crystal	space group	system	functional	remark	result	measured
rutile TiO2	-	temperature: 900, bands: hse06, carriers: holes, doping: 19	strained cells' levels (r2SCAN, without spin-orbit coupling)	-	hole deformation potential 1.3 eV	-
triclinic Ca6La6ScGa6Al6Hf6SbO48(1-10)	P1	-	r²SCAN	may be polar	specific surface energy 1.51 J m-2	-
Sr2BiI	Fd-3m	temperature: 900, bands: hse06, carriers: electrons, doping: 19	strained cells' stresses (r2SCAN+rVV10)	-	longitudinal elastic stiffness given to AMSET 44 GPa	-
orthorhombic Zn3Si2As6H4	Fdd2	-	r2SCANh	-	theoretical smallest direct band-gap energy E_g,dir 2.31 eV; calculated density 4.24 g/cm3	-
monoclinic ScGaTi2Sn2Nb2O16	P2	-	r²SCAN	-	magnetic moment 0.00 μB per atom	-
Tm19S24	C2/m	-	r2SCAN, from the Fermi surface	-	average plasma frequency ω_p 2.58 eV	-
tetragonal BaTl2O	P4/nmm	-	r²SCAN	-	theoretical band gap E_g 0.00 eV	-
cubic Ag3TaTe4	P-43m	temperature: 300	r²SCAN	-	lattice contribution to the thermal conductivity at room temperature, maximized over direction (Boltzmann equation, r2SCAN functional) 2.31 W m⁻¹ K⁻¹; isotopically pure average lattice thermal conductivity at room temperature (r2SCAN, BTE) 2.32 W m⁻¹ K⁻¹; r2SCAN four-phonon scattering fraction for heat-carrying modes at room temperature 30 %; κ-weighted median phonon MFP (r2SCAN, BTE, 300 K) 104.3 nm; r2SCAN phonon thermal conductivity in the a direction at room temperature from Boltzmann transport theory 2.31 W m⁻¹ K⁻¹; component of the lattice thermal conductivity tensor along b at room temperature (DFT-r2SCAN, BTE) 2.31 W m⁻¹ K⁻¹	-
tetragonal TaW2N(001)	P4/nmm	-	r²SCAN	-	specific surface energy 1.49 J m-2	-
tetragonal Ag2MgGeTe4	I-4	temperature: 300	r²SCAN	-	lattice contribution to the thermal conductivity at room temperature, maximized over direction (Boltzmann equation, r2SCAN functional) 1.07 W m⁻¹ K⁻¹; isotopically pure average lattice thermal conductivity at room temperature (r2SCAN, BTE) 1.08 W m⁻¹ K⁻¹; r2SCAN four-phonon scattering fraction for heat-carrying modes at room temperature 25 %; κ-weighted median phonon MFP (r2SCAN, BTE, 300 K) 65.5 nm; r2SCAN phonon thermal conductivity in the a direction at room temperature from Boltzmann transport theory 1.07 W m⁻¹ K⁻¹; component of the lattice thermal conductivity tensor along b at room temperature (DFT-r2SCAN, BTE) 1.07 W m⁻¹ K⁻¹	-
orthorhombic ScHf2Ir2PtSnBiTe	Imm2	-	HSE	-	theoretical band gap E_g 0.41 eV	-
LiNbO3	P21212	-	HSE	-	cell volume per atom 10.8 A^3/atom	LiNbO3 (R3c): volume = 10.62 Å³/atom (293 K, diffraction)
hexagonal KTaS2	P63/mmc	-	r²SCAN	-	theoretical band gap E_g 0.91 eV	-
monoclinic La2YTa3O12	C2/c	-	r²SCAN	-	E_form -3.52 eV per atom	-
monoclinic Nb3V3O8	P21/m	double counting: following, bands: r2scan, kelvin: 600, wavelength: 633	r2SCAN+DMFT at 600 K with no U on the anions, paramagnetic, at long wavelengths	-	static electronic refractive index (DFT+DMFT) 3.23	-
orthorhombic NaYSnTe3	Imm2	temperature: 300	derived from AMSET without the carriers' screening of phonons (r2SCAN's bands fitted to HSE06's, with spin-orbit coupling), and from the phonons' Boltzmann equation (r2SCAN+rVV10)	-	dimensionless figure of merit at 600 K, optimized over hole concentration, with the phonon thermal conductivity scaled from 300 K 0.56	-
orthorhombic YIn11N12(010)	Pmc21	-	r2SCAN+rVV10	-	ionization potential 4.91 eV	-
monoclinic BaSrScGaO5	Cc	-	a fit to the RPA's screening (on r2SCAN's bands)	-	inverse range of the dielectric screening 1.39 Å⁻¹	-
monoclinic SnGeTe2	Cm	-	HSE06 with spin-orbit coupling	-	theoretical band gap E_g 0.53 eV	-
trigonal MgZr2H6	P-3m1	spin-orbit: if heavy	phonons alone in r2SCAN, at 300 K	-	phonon-limited electrical resistivity at room temperature (r2SCAN, including any spin-orbit correction) 18.09 μΩ-cm; electron MFP at room temperature (r²SCAN, incl. SOC correction if any) 12.0 nm	-
cubic BaSr7Ga4Nb4O24	P-43m	-	PBE0	-	E_form -2.81 eV per atom	-
monoclinic MgBr2·6H2O	C2/m	-	r2SCAN+rVV10	-	cell volume per atom 10.6 A^3/atom	-
TbBO3	C2/c	-	r²SCAN	-	E_form -3.39 eV per atom	-
LiAgIn2Te4	I-4	temperature: 300	r²SCAN	-	lattice contribution to the thermal conductivity at room temperature, maximized over direction (Boltzmann equation, r2SCAN functional) 2.54 W m⁻¹ K⁻¹; isotopically pure average lattice thermal conductivity at room temperature (r2SCAN, BTE) 2.53 W m⁻¹ K⁻¹; r2SCAN four-phonon scattering fraction for heat-carrying modes at room temperature 30 %; κ-weighted median phonon MFP (r2SCAN, BTE, 300 K) 112.5 nm; r2SCAN phonon thermal conductivity in the a direction at room temperature from Boltzmann transport theory 2.50 W m⁻¹ K⁻¹; component of the lattice thermal conductivity tensor along b at room temperature (DFT-r2SCAN, BTE) 2.50 W m⁻¹ K⁻¹	-